First-principles data

| Crystal | Space group | System | observed | Method | Remark | Result |
|---|---|---|---|---|---|---|
| Y3ScO6 | R-3 | - | - | HSE06 | - | calculated smallest direct gap 6.200 eV |
| KNaGa2Te4 | I422 | +2% uniaxial strain along [110] | - | PBEsol | - | ⟨ε⊥⟩ -0.363 % |
| CdAs2O6 | P-31m | +3% biaxial strain in the (0001) plane | - | PBEsol | - | ΔE vs. the undeformed cell 23.45 meV atom⁻¹; ⟨σ∥⟩ (tension positive) 11.09 GPa |
| monoclinic ordered WS1.25Se0.75 | Pm | Pm order with 25% unlike pairs | - | GFN1-xTB (tight binding) | - | calculated smallest direct gap 1.785 eV |
| orthorhombic W2MoSi6 | C222 | -1% uniaxial strain along [001] | - | PBE | doubtful: it includes the strain energy of another functional's geometry | ΔE vs. the undeformed cell 3.089 meV atom⁻¹ |
| Rb6Cl5Br | Cmmm | - | - | PBEsol | - | conduction-band effective mass 0.35 m0 |
| ZnTlInO4 | R3m | - | - | PW91 | - | cell volume per atom 14.3 A^3/atom |
| cubic aluminum nitride | F-43m | +1.6% biaxial strain in the (001) plane, other dimensions held | AlN (F-43m): smallest direct gap = 5.93 eV (film, spectroscopic ellipsometry) | HSE06 | - | calculated smallest direct gap 5.147 eV |
| Zn4SnSiO8 | F-43m | - | - | PBE | - | conduction-band effective mass 0.23 m0 |
| matlockite (PbFCl) | - | - | band gap = 5.2 eV (single crystal, reflection spectroscopy) | GW (G0W0@PBE) | - | calculated band gap 4.82 eV |
| monoclinic Ga7AlP6Sb2 | Pm | - | - | MACE-MPA-0 (machine-learned potential) | - | cell volume per atom 23.0 A^3/atom |
| tetragonal magnesium metagermanate | P4mm | - | MgGeO3 (phase not stated): formation enthalpy = -1208.3 kJ/mol (298 K) | PBE+D3(BJ) | - | E_form -1.94 eV/atom |